- trigonal PbSi3C2Ge2 (space group No. 156): PBE N(E) within ~0.2 eV of E_F 0.178 states/eV per atom
- hexagonal YLaCl6 (space group No. 174), (0001) in-plane biaxial strain of +2%: PBEsol conduction-band effective mass 2.33 mₑ
- VGeSn (space group Fdd2): SevenNet-l3i5 (machine-learned potential) formation energy per atom 0.09 eV per atom
- CaTi2GeO6 (space group Fm-3m): SevenNet-l3i5 (machine-learned potential) formation energy per atom -2.52 eV per atom
- rhombohedral C3Si (space group No. 160): PBEsol formation energy per atom 0.42 eV per atom
- Li3Co4SbO8 (space group C2/m): PBE+U volume per atom 9.8 A^3/atom
- monoclinic AlB5N6 (space group No. 8), pressurized to 16 GPa: GFN1-xTB (tight binding) volume per atom 6.5 A^3/atom
- HfZrSnS6 (space group P3m1): PBE hole effective mass (harmonic mean over directions) 0.699 mₑ
- monoclinic InGa3O6 (space group No. 8), (001) in-plane biaxial strain of +1.5%: PET-OMAD-S+D3(BJ) (machine-learned potential) volume per atom 11.5 A^3/atom
- trigonal CaMg2Bi2 (space group No. 164), (0001) in-plane biaxial strain of +1%: PBEsol volume per atom 29.9 A^3/atom; vs experiment: unstrained CaMg2Bi2 (P-3m1): volume = 29.76 Å³/atom (diffraction)
- rhombohedral RuFe3C4 (space group No. 146): PBEsol formation energy per atom 0.49 eV per atom
- tetragonal Ba2ZrPbO6 (space group No. 123), (001) in-plane biaxial strain of -1.2%: HSE06@PBE calculated E_g 1.64 eV
- InGaSb2 (space group P3m1), at 0.5 GPa: LDA volume per atom 30.7 A^3/atom
- tetragonal Cs2RbI3 (space group No. 139): MACE-MPA-0+D3(BJ) (machine-learned potential) lowest zone-center optical phonon frequency (negative if imaginary) 13.67 cm^-1
- rhombohedral Mg2TiSiO6 (space group No. 146), (10-10) in-plane biaxial strain of -0.8%: PBE volume per atom 9.6 A^3/atom
- orthorhombic Ba2SrTi3O9 (space group No. 65), pressurized to 5 GPa: PBEsol volume per atom 12.0 A^3/atom
- Nb2AgCu (space group P4mm): LDA volume per atom 15.7 A^3/atom
- YSc2InN4 (space group P4mm), -2.25% biaxial strain in the (001) plane: PBE volume per atom 12.6 A^3/atom
- TiYO3 (space group P3m1): LDA N(E) within ~0.2 eV of E_F 0.547 states/eV per atom, spin polarization near the Fermi level 63.72 %, largest single-site spin moment (m_max) 0.488 μB; vs experiment: TiYO3 (Pnma): ordered moment = 0.753 μB (for Ti, 2 K, neutron powder diffraction)
- Cs5RbBr6 (space group P-3m1): PBEsol calculated E_g 4.30 eV
- trigonal GaB2N3 (space group No. 156): PBEsol calculated minimum direct band gap 2.156 eV
- matlockite-type BaFCl: r²SCAN+D3(BJ) ε(0) 8.0
- monoclinic ZrWAs2O2 (space group No. 8): r2SCAN (remark: doubtful: it includes the strain energy of another functional's geometry) formation energy per atom -1.30 eV per atom
- Pb3GeSe4 (space group Cm), at 3 GPa: rev-vdW-DF2 hole effective mass (harmonic mean over directions) 0.251 mₑ
- GeSi2 (space group Imm2), at 1 GPa: r2SCAN lowest zone-center optical phonon frequency (negative if imaginary) 107.9 cm^-1
- Lu2ScTiO6 (space group I4/m): MACE-MPA-0 (machine-learned potential) formation energy per atom -3.36 eV per atom
- diamond-cubic germanium (space group No. 227): WC+SOC N(E) within ~0.2 eV of E_F 0.024 states/eV per atom
- RhCo4Ni (space group P3m1), +2.25% uniaxial strain along [1-100]: PBEsol mean lateral strain ε_lat -0.595 %
- monoclinic InSe (space group C2/m): HSE03 calculated E_g 1.02 eV; vs experiment: InSe (hexagonal): band gap = 1.32 eV (30 K)
- Ti4Ni3P8 (space group P-4m2), -0.8% biaxial strain in the (001) plane: PBE N(E) within ~0.4 eV of E_F 0.462 states/eV per atom, strain energy 1.710 meV atom⁻¹, mean in-plane normal stress in the tension-positive convention -2.000 GPa
- monoclinic FePtGe2 (space group No. 4), under biaxial strain of +2.4% in the (001) plane, other dimensions fixed: WC largest single-site spin moment (m_max) 1.743 μB
- monoclinic SnSi5C6 (space group No. 8): GFN1-xTB (tight binding) (remark: without LO-TO splitting) highest-frequency Γ mode without LO–TO splitting 841 cm^-1